First-principles data

Within HSE06, the (11-20) surface of SnGe4SSe4 [R3m] (5.9 Å film) is found to have a computed bandgap of 1.29 eV. Experimentally, bulk MnSe (NaCl type, Fm-3m) has a band gap of 2.5 eV. Within r²SCAN, the (11-20) surface of MnSe [P63/mmc] (5.6 Å film) (remark: not the ground state) is found to have a computed bandgap of 0.00 eV. Within N12-SX, BeAg2SnSe4 [I-4] is found to have a computed bandgap of 1.37 eV. Within HISS+SOC, Ru3WNi2Cu2Al8 [Fmmm, #69] is found to have a computed bandgap of 0.00 eV. Within GGA-PBEsol, the (101) surface of Nb5Mo4 [I4/mmm] (12.1 Å film) is found to have a computed bandgap of 0.00 eV. The (110) surface of NbNiCuAl [F-43m] (6.3 Å film) was studied in MGGAC, where its computed bandgap equals 0.00 eV. Within N12-SX, KNaC2 [Pnma] is found to have a computed bandgap of 5.60 eV. Within HSE06, the (10-10) In2Sn7 surface [P-31m, #162] (9.9 Å thick film) is found to have a computed bandgap of 0.00 eV. the (100) Hf2PdGe2 surface [P4/mbm, #127] (9.8 Å thick film) was studied in HSE06, where its computed bandgap equals 0.00 eV. Within HSE06, La6GeSe5 [C2/m, #12] is found to have a computed bandgap of 0.00 eV. the (100) ZrCoSi surface [P4/nmm, #129] (5.6 Å thick film) was studied in v2-sregTM, where its computed bandgap equals 0.00 eV. As measured, bulk BaTiSe3 (P31c) has a band gap of 0.2 eV (lowest absorption edge in polarised infrared transmission). Within HSE06, the (11-20) barium titanium selenide surface [P3m1, #156] (4.5 Å thick film) is found to have a computed bandgap of 2.55 eV.